crystal  symmetry  theory  remark  result  observed
trigonal Mn2SiMoC4  P3m1  PET-OMat-S (machine-learned potential)  -  volume per atom 11.1 A^3/atom  -
trigonal Cs2AgRhCl6  P-3m1  DFT-LDA  -  calculated minimum direct energy gap 1.290 eV  -
tetragonal ScTiAg8  P4/m  MACE-MPA-0 (machine-learned potential)  -  volume per atom 18.0 A^3/atom  -
monoclinic Pb5S4Se  C2/m  r2SCAN meta-GGA  -  mass density 7.589 g cm⁻³; average nearest-neighbour interatomic distance 2.986 Å; cell parameter a 14.10 Å; b-axis length 4.253 Å; c-axis length 10.42 Å; β (conventional cell) 119.5 deg  -
orthorhombic KBa2AsO5  Immm  G0W0+BSE  -  binding energy E_b of the lowest-energy direct exciton 0.772 eV; refractive index at λ = 589 nm from the Bethe–Salpeter equation 1.953  -
NaBiS2  R-3m  BLYP  -  calculated VBM–CBM gap 1.43 eV  NaBiS2 (alloy, Fm-3m): band gap 1.4 eV (nanostructure, optical absorption)
tetragonal Cr5FeIr2N2  I4/mmm  r2SCAN meta-GGA  doubtful: two programs disagree under PBEsol  density of states within about 0.4 eV of the Fermi energy 0.851 states/eV per atom; maximum site-projected spin moment 2.968 μB; mixing energy relative to Cr3IrN and Fe3IrN in the Pm-3m structure -84.02 meV atom⁻¹  -
rhombohedral Mo2Cr3Fe  R-3m  MS-B86bl  -  density of states within about 0.2 eV of the Fermi energy 1.324 states/eV per atom  -